First-principles data

We ran PBEsol on SnCaBa2Te4 (space group P2/m) and found that its bulk modulus is 37 GPa. When GaAl2P3 (space group I-4m2) is calculated with GFN1-xTB (tight binding), the volume is 21.8 Å³ per atom. We ran r2SCAN on AlGaB2As4 (space group Amm2) and found that its calculated smallest direct gap is 0.943 eV. We ran r2SCAN on GaPOS3 (space group P1) and found that its lattice constant a is 5.265 Å, its lattice constant b is 5.624 Å, its lattice constant c is 5.679 Å, its density is 2.794 g/cm³, its mean distance to the nearest neighbour is 1.855 Å and its mean distance from S to its 2 nearest neighbours is 2.162 Å. We ran MVS on MgZn2S2Te (space group Imm2) (-2.4% uniaxial strain along [100], other dimensions held) and found that its calculated band gap is 2.13 eV. When Rb4Li2BiSb (space group Amm2) is calculated with SevenNet-0+D3(BJ) (machine-learned potential), the volume is 39.2 Å³ per atom. When ZnAuTa2 (space group P4/mmm) is calculated with r2SCAN (remark: doubtful), the resistivity from phonons at 300 K (in the basal plane) is 14.57 μΩ cm and the electrons' mean free path at 300 K is 7.623 nm. When Y2K2SeS3 (space group Cm) is calculated with r2SCAN, the hole mass (harmonic mean over directions) is 0.594 m_e, the highest zone-centre vibration of the computed cell is 267.9 cm⁻¹ and the energy of mixing from KYS2 and KYSe2 in the P-3m1 structure is 4.537 meV/atom. We ran HSE06 on BaLaAl2O6 (space group Fm-3m) and found that its volume is 11.3 Å³ per atom. When BiZnO2I (space group I4mm) is calculated with PBEsol, the energy of formation is -1.11 eV per atom. We ran optB88-vdW+U on nickel gallium sulfide (NiGa2S4) (space group C2/m) and found that its largest spin moment on one atom is 1.586 μB. We ran PET-OMat-S (machine-learned potential) on RbLiWO4 (space group I-4) and found that its elastic constant C44 is 10.87 GPa, its Poisson's ratio (Hill average) is 0.231, its longitudinal speed of sound in a polycrystal is 2.967 km/s, its transverse speed of sound in a polycrystal is 1.754 km/s and its elastic Debye temperature is 213.4 K. We ran optB88-vdW on NiSi2 (space group Fm-3m) (+2% uniaxial strain along [110]) and found that its volume is 13.7 Å³ per atom. As measured, unstrained NiSi2 (Fm-3m) has a volume of 13.17 Å³/atom (diffraction). We ran SevenNet-l3i5 (machine-learned potential) on RhMnSb (space group F-43m) and found that its volume is 19.0 Å³ per atom. Experimentally, RhMnSb (F-43m) has a volume of 19.34 Å³/atom (diffraction). We ran r2SCAN on Cd2Zn4Se3Te3 (space group P3m1) (remark: without LO-TO splitting) and found that its top optical phonon is 225 cm⁻¹. When Ta2MgC (space group R3m) is calculated with r2SCAN, the energy of formation is -0.36 eV per atom.